We ran GGA-PBEsol on B19 IrMo (Pmma) (-1% [001] uniaxial strain) and found that its volume is 14.4 Å³ per atom. Measurements on unstrained IrMo (Pmma) find a volume of 14.64 Å³/atom (diffraction).

When Pt₅Mn (Cmmm) (biaxial ε_∥ = +1%, (010) plane) is calculated with GGA-PBEsol, the volume is 14.8 Å³ per atom.

We ran r²SCAN on ZnCoEr (Imma) (remark: doubtful: it relaxed to a cell whose proportions differ from the given one's by over 8%) and found that its volume is 16.7 Å³ per atom.

We ran SCAN on ordered Zr₀.₅Hf₀.₅Ru (Fm-3m) and found that its volume is 16.9 Å³ per atom.

We ran GGA-PBEsol on AlZnIr₂ (P4/mmm) and found that its volume is 13.3 Å³ per atom.

When Zn₂MgSe₃ (P-3m1) is calculated with r²SCAN, the volume is 19.4 Å³ per atom.

We ran PET-OMat-S (machine-learned potential) on NiCo₂ (P-3m1) and found that its volume is 10.8 Å³ per atom.

We ran GGA-PBEsol on La2SbAs (P4/mmm) and found that its volume is 31.1 Å³ per atom.

When SnLa₂MgO₆ (R-3) is calculated with DFT-LDA, the volume is 12.4 Å³ per atom.

We ran PBEsol+D3(BJ) on ZnMgGe₂As₄ (Pc) and found that its volume is 23.4 Å³ per atom.

We ran AM05 on Pb₂Cs₂I₅Br (Amm2) and found that its volume is 47.5 Å³ per atom.

We ran SCAN+rVV10 on Ga₃SbN₃As (P3m1) and found that its volume is 14.6 Å³ per atom.

We ran BEEF-vdW on RhSc₄Mg₃ (P4/mmm) and found that its volume is 21.7 Å³ per atom.

When rhombohedral As₂Te₃ (biaxial ε_∥ = -0.8%, (0001) plane) is calculated with r2SCAN+D3(BJ), the volume is 27.9 Å³ per atom. When unstrained As2Te3 (C2/m) is measured, the volume is 28.25 Å³/atom (diffraction).

We ran HSE on Cu2CdGeSSe3 (Cm) (at 3 GPa) and found that its volume is 21.6 Å³ per atom.

We ran PET-OMat-S (machine-learned potential) on Zr3Au2Ga (P4/mmm) and found that its volume is 19.4 Å³ per atom.